Calculated properties

Sc3RhPt3 (R-3), Au substituting for Rh (14-fold site), 1 in 4 by r2SCAN meta-GGA -> lattice constant a 12.28 Å, lattice constant c 5.557 Å, mean distance from the doped site to its 14 nearest neighbours 2.994 Å, change in volume per atom 0.752 %
W5GeSi9 (I4mm), Ti substituting for W (site 3 of 5), 10% Ti by r2SCAN meta-GGA -> lattice constant a 3.221 Å, lattice constant c 39.39 Å, mean distance from the doped site to its 10 nearest neighbours 2.618 Å, change in volume per atom 0.292 %
Co$_{6}$FeGe (P$\bar{6}$m2), gallium-on-cobalt substitution ($\mathrm{Ga_{Co}}$) (site 1 of 2), 1 in 18 by DFT (PBEsol) -> lattice constant a 4.951 Å, lattice constant c 4.044 Å, mean distance from the doped site to its 12 nearest neighbours 2.520 Å, change in volume per atom 1.231 %
Al$_{6}$Ge$_{5}$ (R$\bar{3}$c), cobalt-on-aluminum substitution ($\mathrm{Co_{Al}}$), 1 in 24 by r2SCAN meta-GGA -> lattice constant a 11.38 Å, lattice constant c 11.65 Å, mean distance from the doped site to its 5 nearest neighbours 2.422 Å, change in volume per atom -1.177 %
Sn$_{3}$AlIr$_{4}$La$_{2}$ (P$\bar{4}$m2), cadmium-on-aluminum substitution ($\mathrm{Cd_{Al}}$), 1 in 4 by r2SCAN meta-GGA -> lattice constant a 4.409 Å, lattice constant c 10.99 Å, mean distance from the doped site to its 4 nearest neighbours 2.793 Å, change in volume per atom 0.690 %
SnKF$_{3}$ (R$\bar{3}$) by HSE06 hybrid DFT -> lattice constant a 6.752 Å, lattice constant c 15.56 Å, density 3.483 g/cm³, mean distance to the nearest neighbour 2.201 Å, shortest distance between two atoms 2.084 Å
Ti2S3Se (Pm) by r2SCAN+D3(BJ) -> lattice constant a 5.804 Å, lattice constant b 3.432 Å, lattice constant c 5.951 Å, density 3.794 g/cm³, mean distance to the nearest neighbour 2.432 Å, mean distance from Se to its 3 nearest neighbours 2.549 Å
Sc$_{6}$Y$_{6}$ON$_{11}$ (C2), middle pair by r2SCAN meta-GGA -> lattice constant a 10.55 Å, lattice constant b 14.06 Å, lattice constant c 9.422 Å, shortest distance between the two O atoms 4.549 Å
Bi$_{3}$Sr$_{2}$ (Pnna) by r2SCAN meta-GGA -> lattice constant a 15.67 Å, lattice constant b 6.856 Å, lattice constant c 6.654 Å; vs measured: a = 15.631, b = 6.793, c = 6.599 Å (diffraction, on the paper's own axes)
Au$_{6}$Pd (P4/mmm), cadmium-on-gold substitution ($\mathrm{Cd_{Au}}$) (10-fold site), 1 in 24 by r2SCAN meta-GGA -> lattice constant a 4.002 Å, lattice constant c 8.086 Å, mean distance from the doped site to its 10 nearest neighbours 2.864 Å, change in volume per atom 0.292 %
In$_{5}$AgLa (P4/mmm) by r2SCAN meta-GGA -> lattice constant a 4.874 Å, lattice constant c 7.616 Å
ThSi$_{2}$ (P6/mmm) by r2SCAN meta-GGA -> lattice constant a 4.113 Å, lattice constant c 4.178 Å, density 7.821 g/cm³, mean distance to the nearest neighbour 2.637 Å, shortest distance between two atoms 2.374 Å; vs measured: a = 4.136, c = 4.126 Å (X-ray diffraction), density = 7.78 g/cm³ (β, hexagonal, theoretical (X-ray) density)
Hf$_{3}$La$_{2}$O$_{9}$ (I23), scandium-on-hafnium substitution ($\mathrm{Sc_{Hf}}$), 1 in 6 by r2SCAN meta-GGA -> lattice constant a 9.382 Å, mean distance from the doped site to its 6 nearest neighbours 2.099 Å, change in volume per atom -0.915 %
Ti2NbPd8 (P-1), Au substituting for Pd (site 1 of 4), 1 in 24 by r2SCAN meta-GGA -> lattice constant a 3.965 Å, lattice constant b 6.394 Å, lattice constant c 7.272 Å, mean distance from the doped site to its 12 nearest neighbours 2.840 Å, change in volume per atom 0.456 %
Ga$_{7}$N$_{2}$P$_{3}$As$_{2}$ (P1), oxygen-on-nitrogen substitution ($\mathrm{O_{N}}$) (site 2 of 2), 1 in 4 by r2SCAN meta-GGA -> lattice constant a 3.798 Å, lattice constant b 6.427 Å, lattice constant c 11.01 Å, change in volume per atom 1.729 %
VNi5As (P4/mmm) by r2SCAN meta-GGA -> lattice constant a 3.562 Å, lattice constant c 6.603 Å, density 8.311 g/cm³, mean distance to the nearest neighbour 2.398 Å, mean distance from As to its 8 nearest neighbours 2.355 Å
monoclinic WNiO$_{4}$, scandium-on-tungsten substitution ($\mathrm{Sc_{W}}$), 1 in 4 by r2SCAN meta-GGA (remark: not the ground state) -> lattice constant a 4.499 Å, lattice constant b 5.517 Å, lattice constant c 4.981 Å, mean distance from the doped site to its 6 nearest neighbours 2.107 Å, change in volume per atom -2.838 %
Bi$_{4}$Sr$_{8}$OF$_{2}$ (I4/mmm), germanium-on-bismuth substitution ($\mathrm{Ge_{Bi}}$) (14-fold site), 1 in 8 by r2SCAN meta-GGA -> lattice constant a 4.951 Å, lattice constant c 36.53 Å, mean distance from the doped site to its 14 nearest neighbours 3.628 Å, change in volume per atom -0.763 %
La$_{2}$MgSi$_{2}$ (P4/mbm), cerium-on-lanthanum substitution ($\mathrm{Ce_{La}}$), 1 in 12 by DFT (PBEsol) -> lattice constant a 7.428 Å, lattice constant c 4.405 Å, mean distance from the doped site to its 15 nearest neighbours 3.433 Å, change in volume per atom -0.799 %
In$_{6}$Ti$_{5}$ (Immm) by r2SCAN meta-GGA -> lattice constant a 4.550 Å, lattice constant b 7.218 Å, lattice constant c 13.31 Å, density 7.053 g/cm³, mean distance to the nearest neighbour 2.852 Å, shortest distance between two atoms 2.796 Å
AlZnLa (C2/m) by r2SCAN meta-GGA -> lattice constant a 10.73 Å, lattice constant b 4.664 Å, lattice constant c 7.680 Å, density 5.550 g/cm³, mean distance to the nearest neighbour 2.822 Å, β of the conventional cell 134.0 °
BiSn$_{2}$SbSe$_{5}$ (Cm) by r2SCAN meta-GGA -> lattice constant a 13.35 Å, lattice constant b 5.895 Å, lattice constant c 9.417 Å, density 6.062 g/cm³, mean distance to the nearest neighbour 2.781 Å, β of the conventional cell 134.6 °
Rh$_{5}$Fe$_{4}$Mg (P4/mmm) by DFT (PBEsol) -> lattice constant a 2.982 Å, lattice constant c 15.04 Å, density 9.463 g/cm³, mean distance to the nearest neighbour 2.563 Å, shortest distance between two atoms 2.525 Å
galena (PbS) (Fm$\bar{3}$m), ruthenium-on-lead substitution ($\mathrm{Ru_{Pb}}$), 1 in 16 by r2SCAN meta-GGA -> lattice constant a 5.932 Å, mean distance from the doped site to its 6 nearest neighbours 2.584 Å, change in volume per atom -2.171 %
Hg$_{2}$CdTe$_{3}$ (I$\bar{4}$m2) by r2SCAN meta-GGA -> lattice constant a 4.643 Å, lattice constant c 19.73 Å
Pt$_{8}$Y$_{2}$P (Cm) by r2SCAN meta-GGA -> lattice constant a 5.371 Å, lattice constant b 17.19 Å, lattice constant c 4.259 Å
Cr2AgS4 (I41/amd) by DFT (PBEsol) -> lattice constant a 7.057 Å, lattice constant c 9.966 Å
SnGa$_{2}$MgAs$_{4}$ (I$\bar{4}$2m), mercury-on-gallium substitution ($\mathrm{Hg_{Ga}}$), 1 in 10 by r2SCAN meta-GGA -> lattice constant a 5.870 Å, lattice constant c 11.76 Å, mean distance from the doped site to its 4 nearest neighbours 2.638 Å, change in volume per atom 0.988 %
Zn$_{5}$HgS$_{4}$Se$_{2}$ (P3m1), phosphorus-on-sulfur substitution ($\mathrm{P_{S}}$) (site 1 of 4), 1 in 16 by r2SCAN meta-GGA -> lattice constant a 3.916 Å, lattice constant c 19.50 Å, mean distance from the doped site to its 4 nearest neighbours 2.311 Å, change in volume per atom -0.134 %
Ta$_{2}$Si (I4/mcm) by r2SCAN meta-GGA -> lattice constant a 6.167 Å, lattice constant c 5.051 Å; vs measured: a = 6.157, c = 5.04 Å (CuAl2 type)
WO$_{3}$ (Pbcn) by HSE06 hybrid DFT -> lattice constant a 7.636 Å, lattice constant b 7.688 Å, lattice constant c 7.513 Å
SnAu$_{4}$Mg$_{2}$ (C2/m) by r2SCAN meta-GGA -> lattice constant a 8.565 Å, lattice constant b 4.452 Å, lattice constant c 14.12 Å